We ran WC on FeSi2 (Fm-3m) and found that its volume is 13 Å³/atom. As measured, FeSi2 (P4/mmm) has a volume of 12.88 Å³/atom (diffraction).

When orthorhombic SnAg2BaS4 (I222, orthorhombic) is calculated with SevenNet-0 (machine-learned potential), the formation energy is -0.8 eV/atom.

We ran r2SCAN on half-Heusler ScAuSn (F-43m) (at 4 GPa) and found that its calculated smallest direct gap is 1.573 eV.

We ran GFN1-xTB (tight binding) on rhombohedral W6Nb (R-3m, rhombohedral) (remark: without LO-TO splitting) and found that its highest zone-center phonon is 236 cm-1.

We ran r2SCAN on rhombohedral Pb2ScLiO6 (R3, rhombohedral) (+1.6% uniaxial strain parallel to [11-20]) and found that its energy relative to the unstrained cell is 1.497 meV/atom and its uniaxial stress, positive in tension is 2.405 GPa.

We ran r2SCAN on orthorhombic ordered InP0.75As0.25 (Pmm2, orthorhombic) and found that its lattice constant a is 4.212 Å, its lattice constant b is 8.429 Å, its lattice constant c is 5.951 Å, its density is 4.928 g/cm³ and its mean distance to the nearest neighbour is 2.568 Å.

We ran r2SCAN on hexagonal Ag3CaB (P-6m2, hexagonal) and found that its formation energy is 0.3 eV/atom.

When CsCl-type AlPd is calculated with MS1, the volume is 14 Å³/atom.

We ran WC on monoclinic Zn3Mg3S2Se4 (Cm, monoclinic) (+1% uniaxial strain parallel to [010]) and found that its calculated smallest direct gap is 2.028 eV.

We ran HSE06 on triclinic InNa2SbIBr5 (P1, triclinic) (remark: doubtful: it includes the strain energy of another functional's geometry) and found that its energy of mixing from Na2InSbI6 and Na2InSbBr6 in the R3 structure is 5.742 meV/atom.

When cubic dicobalt silicide (Co2Si) (Fm-3m, cubic) is calculated with PBEsol (remark: doubtful), the magnetic moment is 0.2 μB/atom.

When rhombohedral ordered Mg0.4Zn0.6S0.8Se0.2 (R3m, rhombohedral) is calculated with r2SCAN, the volume is 21 Å³/atom.

When NaSr2LaSe4 (P2/m) (-1% biaxial strain in the (001) plane) is calculated with PBEsol, the energy relative to the unstrained cell is 1.346 meV/atom and the mean in-plane stress, positive in tension is -0.763 GPa.

We ran HSE06 on tetragonal SiS2 (I-42d) (+1% uniaxial strain along [100]) and found that its calculated smallest direct gap is 4.385 eV.

We ran PBEsol on NbZn2 (I4/mmm) (remark: without LO-TO splitting) and found that its highest zone-center phonon is 216 cm-1.

We ran TASK on rhombohedral GeCdZn5Se7 (R3m, rhombohedral) and found that its calculated band gap is 1.6 eV.

We ran r2SCAN on orthorhombic PtPd2TcO6 (Cmmm, orthorhombic) and found that its volume is 11 Å³/atom.

When trigonal TaHfS3Se (P3m1, trigonal) is calculated with MN12-SX, the density of states within about 0.2 eV of the Fermi level is 0.285 states/eV per atom.

We ran r2SCAN on monoclinic ordered Ba2SeBr0.5Cl1.5 (Cm, monoclinic) (lattice fixed to that of Sr4Se2BrCl3) (remark: without LO-TO splitting) and found that its highest zone-center phonon is 217 cm-1.

We ran LDA on SrCaTe2 (R-3m) and found that its calculated band gap is 1.3 eV.

When orthorhombic GaCuSiO4 (Imma, orthorhombic) is calculated with MACE-MPA-0 (machine-learned potential), the volume is 10 Å³/atom.

When hexagonal GaIr (P63/mmc, hexagonal) is calculated with WC, the lowest optical phonon at the zone centre (negative if imaginary) is 109.2 cm⁻¹.

We ran LDA on BaGaSb (P3m1) and found that its volume is 30 Å³/atom.

We ran r2SCAN on NbWVO9 (P3m1) and found that its formation energy is -2.1 eV/atom.

When rhombohedral SnGeSc2S5 (R3m, rhombohedral) is calculated with vdW-DF3-opt1, the volume is 22 Å³/atom.

We ran LDA on tetragonal ordered Ru2Ge0.5Si0.5 (P4/mmm, tetragonal) (lattice fixed to that of Pt4GeSi) and found that its density of states within about 0.2 eV of the Fermi level is 1.413 states/eV per atom.

When orthorhombic Be4Te3O (Amm2, orthorhombic) is calculated with r2SCAN, the formation energy is -0.6 eV/atom.

We ran HSE06 on tetragonal ordered TaGe0.5Si1.5 (P4/nmm, tetragonal) (lattice fixed to that of W2GeSi3) and found that its density of states within about 0.4 eV of the Fermi level is 0.221 states/eV per atom.

We ran HSE06 on orthorhombic Sn2Cu5Au (Amm2, orthorhombic) (remark: doubtful) and found that its density of states within about 0.2 eV of the Fermi level is 0.213 states/eV per atom.

When tetragonal aluminium thiophosphate (AlPS4) (I-4, tetragonal) ((001) biaxial strain, ε = +0.5%) is calculated with rSCAN, the volume is 23 Å³/atom. When unstrained AlPS4 (P222) is measured, the volume is 23.99 Å³/atom (diffraction).

We ran HSE06+BSE on tetragonal ordered Hf0.5Zr0.5O2 (I-4m2, tetragonal) (+1.5% biaxial strain in (001), no Poisson relaxation) and found that its binding energy of the lowest direct exciton is 0.593 eV, its energy of the lowest bright exciton is 5.187 eV and its refractive index at 589 nm with excitons is 2.118.

We ran HSE06 on orthorhombic TiAgNaRb2Se4 (C222, orthorhombic) (at p = 8 GPa) and found that its calculated smallest direct gap is 1.947 eV.